At the HSE06 level, a (100) slab of Ti3MoN2 (C2/m) (12.7 Å thick layer) shows a calculated electronic band gap of 0.00 eV.

According to HISS, RhPt4Al5 (P4/m) has a calculated electronic band gap of 0.00 eV.

At the HSE06 level, a (110) slab of Au8Ga2Sb (C2/m) (3.7 Å thick layer) shows a calculated electronic band gap of 0.00 eV.

According to r2SCAN, a (100) slab of Rb4IrO4 (I4/m) (4.1 Å thick layer) (remark: not the ground state) has a calculated electronic band gap of 0.31 eV.

According to PBEsol, normal spinel magnesium gallium oxide has a calculated electronic band gap of 3.26 eV.

At the r2SCAN level, a (001) slab of Cu2Al (Cmcm) (8.5 Å thick layer) shows a calculated electronic band gap of 0.00 eV.

According to HISS, a (100) slab of Cd5STe4 (Imm2) (9.0 Å thick layer) has a calculated electronic band gap of 2.57 eV.

According to HSE06, MgIn2Ga2 (P4/mbm) has a calculated electronic band gap of 0.00 eV.

At the r²SCAN+D3(BJ) level, a nanosheet of TiCl2 (titanium(II) chloride) (Fmm2) (layer number N = 1) shows a calculated electronic band gap of 1.04 eV.

According to SG4, the (001) surface of SrAg2AlSe4 (I222) (3.9 Å film) has a calculated electronic band gap of 0.00 eV.

At the MVS level, a nanosheet of GeSe (germanium(II) selenide) (R-3m) (2 layers thick) shows a calculated electronic band gap of 0.79 eV. In the lab, GeSe (Pnma) shows a band gap of 1.26 eV (nanostructure, 4 layers, diffuse reflectance).

At the HSE06 level, a (11-20)-oriented film of TiAgIn (~9 Å thick) shows a calculated electronic band gap of 0.00 eV.